Q: What does r2SCAN+D3(BJ) give for C2H4FNS in P-1 (at 1 GPa)?
A: The volume per atom is 10.2 Å³/atom.

Task: estimate the LDA+U result for VRbBr₆ in F4̄3m, No. 216.
Answer: volume per atom 30.0 Å³/atom

Q: What does PET-MAD-S 1.6 (machine-learned potential) give for In6WO12 in R-3 (+0.75% biaxial strain in the (11-20) plane)?
A: The volume per atom is 12.4 Å³/atom.
In experiments on unstrained In6WO12 (R-3), the volume is 12.19 Å³/atom (diffraction).

Q: What does MACE-MPA-0 (machine-learned potential) give for CuYBaS₃ in Cmcm, No. 63?
A: The volume per atom is 23.4 Å³/atom.